First-principles data

crystal; symmetry; case; functional; remark; result; measured
monoclinic Ga2 Ge3 La4 Si3; C2, #5; -; BEEF-vdW; doubtful: it includes the strain energy of another functional's geometry; ΔE_f -0.67 eV atom⁻¹; -
hexagonal Cu1 In1 Ti1; P63/mmc, #194; -; LDA; -; average volume per atom 15.6 Å³/atom; -
wurtz-stannite Cu2CdSiS4; -; +0.75% uniaxial strain along [010]; PBEsol; doubtful; low-frequency dielectric constant 10.1; -
cubic NbN (niobium nitride); Pm-3m, #221; -; r2SCAN+SOC; -; average volume per atom 12.7 Å³/atom; NbN (Fm-3m): volume 10.50 Å³/atom (diffraction)
monoclinic Cd1 Ge1 Li2 Se2 Te2; C2, #5; -; B3PW91; -; calculated band-gap energy 2.26 eV; -
monoclinic In1 Li1 Mg2 Se4; Cm, #8; -; r2SCAN; -; average volume per atom 26.3 Å³/atom; -
tetragonal Ag1 Al4 Ti5; P4/mmm, #123; -; PBEsol; -; average volume per atom 15.9 Å³/atom; -
Ga2Al2BP5; R3m; +0.5% biaxial strain in the (10-10) plane; HSE06; -; calculated smallest valence-to-conduction band gap at the same k-point 1.608 eV; -
rhombohedral Cd1 Mg3 Se1 Te3; R3m, #160; at 2 GPa; PBEsol; -; softest optical mode frequency at q = 0 (negative if unstable) 23.44 cm-1; -
Si4GeSn3; Pmm2; +1.6% biaxial strain in the (010) plane; HSE06; -; "energy difference ΔE with respect to the unstrained lattice 6.333 meV/atom; avg. in-plane stress (+ = tension) 2.412 GPa"; -
tetragonal In1 Ru3 V2; P4/mmm, #123; -; r2SCAN; -; "cell length a 3.007 angstrom; unit-cell edge length c 9.603 angstrom; density ρ 9.946 g/cc; mean distance to the closest neighbouring atom 2.590 angstrom; In–neighbour distance averaged over the 14 closest atoms 2.972 angstrom"; -
tetragonal Hf1 Ru1 Ti1 Zn1; I4/mmm, #139; -; PET-MAD-S 1.6 (machine-learned potential); -; "elastic stiffness coefficient c44 64.38 GPa; VRH Poisson's ratio 0.333; speed of sound (longitudinal, polycrystalline) 4.555 km/s; transverse sound velocity v_t of the polycrystalline aggregate 2.282 km/s; Debye temperature from elastic constants 300.6 K"; -
rhombohedral Mg1 O2 Zn1; R-3m, #166; +1.6% uniaxial strain along [0001], other dimensions held; MACE-MPA-0 (machine-learned potential); -; "energy difference ΔE with respect to the unstrained lattice 2.359 meV/atom; uniaxial stress (tension positive) 4.714 GPa"; -
rhombohedral F6 Lu1 Rh1; R-3, #148; -; N12; -; "ε_∞ (isotropic average) 2.660; long-wavelength index of refraction (isotropic average) 1.631; optical birefringence (extraordinary minus ordinary) 0.049"; -
monoclinic As3 Ba1; C2/m, #12; +0.8% biaxial strain in the (001) plane; LDA; -; electronic density of states near the Fermi level (within about 0.2 eV) 0.120 states/eV per atom; -
monoclinic H1 I2 Rb1; C2/c, #15; -; DD-r2SCANH; -; calculated smallest valence-to-conduction band gap at the same k-point 6.470 eV; -
tetragonal Hf4 Rh1 Zn1; P4/mmm, #123; +3% biaxial strain in the (001) plane; HSE06; without LO-TO splitting; ω_max(Γ) 173 cm-1; -
rhombohedral Pb3 Se2 Sn2 Te3; R3m, #160; -1.6% uniaxial strain along [1-100]; LDA; -; "energy difference ΔE with respect to the unstrained lattice 1.447 meV/atom; uniaxial stress (tension positive) -0.985 GPa"; -
ThSi2-type BaGe2; I41/amd; -; PBEsol; -; ΔE_f -0.57 eV atom⁻¹; -
tetragonal Cs1 K1 Pb2 Tl2; P4mm, #99; -; LDA; -; "elastic stiffness coefficient c44 4.41 GPa; VRH Poisson's ratio 0.329; speed of sound (longitudinal, polycrystalline) 1.846 km/s; transverse sound velocity v_t of the polycrystalline aggregate 0.932 km/s; Debye temperature from elastic constants 93.93 K"; -
InAlN2; P-4m2; at 6 GPa; GW (G₀W₀@PBE); -; calculated band-gap energy 2.30 eV; Al0.5In0.5N (alloy, wurtzite, P63mc): optical gap 2.56 eV (film, sputtered on sapphire, degenerate n-type 10^20-10^21 cm-3, Burstein-Moss shifted)
Sn4Ge7Si; P3m1; -1% biaxial strain in the (0001) plane; MACE-MPA-0 (machine-learned potential); -; average volume per atom 26.5 Å³/atom; -
tetragonal Si7 Sn3; I-4m2, #119; +3% uniaxial strain along [110]; SevenNet-l3i5 (machine-learned potential); without LO-TO splitting; ω_max(Γ) 419 cm-1; -
NbMoPd; P4/nmm; +2% biaxial strain in the (001) plane, other dimensions held; HSE06; -; "electronic density of states near the Fermi level (within about 0.2 eV) 0.505 states/eV per atom; energy difference ΔE with respect to the unstrained lattice 20.59 meV/atom; avg. in-plane stress (+ = tension) 9.783 GPa"; -
trigonal Al8 As3 P4 Sb1; P3m1, #156; -; AM05; -; hole effective mass m_h* harmonically averaged over directions 0.282 m_e; -
tetragonal Al2 La1 Mg1; P4/mmm, #123; -; r2SCAN; doubtful; average electron speed at the Fermi level 5.959 10⁵ m/s; -
RhRuAl2; Fm-3m; -; PBEsol; without LO-TO splitting; ω_max(Γ) 345 cm-1; -
monoclinic Ca4 Mg2 S1 Te5; C2/m, #12; -; PBEsol; -; bulk modulus K 44 GPa; -
tetragonal Ba2 F6 Mg1; I4/mmm, #139; -0.75% biaxial strain in the (001) plane; B1WC; -; calculated smallest valence-to-conduction band gap at the same k-point 8.591 eV; -
tetragonal Bi1 O1 Sb1 Sr4; I4mm, #107; -; LDA; -; calculated band-gap energy 0.96 eV; -
alpha-silver aluminate; -; +2.4% biaxial strain in the (10-10) plane, other dimensions held; PBEsol; -; "softest optical mode frequency at q = 0 (negative if unstable) 103.1 cm-1; ε_∞ (isotropic average) 6.073; long-wavelength index of refraction (isotropic average) 2.464"; -
tetragonal Al1 Co2 Ni1; P4/mmm, #123; at 12 GPa; revTPSS; -; average volume per atom 10.5 Å³/atom; -